Computed values

At the HSEsol level, ZrSi3O8 (No. 21) shows a theoretical smallest direct gap of 6.299 eV.
According to DFT-PBEsol, Fe2CoCu (P2/m) (+3.6% biaxial strain in the (001) plane) has a density of states within about 0.2 eV of the Fermi level of 0.974 states/eV per atom, a mean Fermi velocity of 2.689 10⁵ m/s, a spin polarisation near the Fermi level of -61.59 % and a largest spin moment on one atom of 2.607 μB.
According to DFT (r2SCAN), SiGe (No. 194) has a bulk modulus of 80 GPa.
At the rev-vdW-DF2 level, FeCl2 (C2/m) (on the lattice of MnCl2) shows a largest spin moment on one atom of 3.474 μB. When unstrained FeCl2 (hexagonal, R-3m) is measured, the ordered moment is 4.4 μB (for Fe, neutron diffraction).
At the DFT-PBE level, FeAu2Ni (No. 123) (remark: not the ground state) shows a volume of 15 Å³/atom.
At the PET-OMAD-S+D3(BJ) (machine-learned potential) level, scheelite-type CaMoO4 (I41/a) (remark: without LO-TO splitting) shows a highest zone-center phonon frequency of 871 cm-1. In the lab, it shows a highest zone-centre phonon of 877 cm⁻¹ (Raman spectroscopy).
At the DFT-PBE level, YSc2AlN4 (No. 139) (uniaxial strain ε = -3.6% along [001]) shows a mean transverse strain of 1.134 %.
According to DFT-PBEsol, Sc2InGaSe6 (R3) (-2% biaxial strain in the (0001) plane) has a strain normal to the (0001) plane of 2.107 %.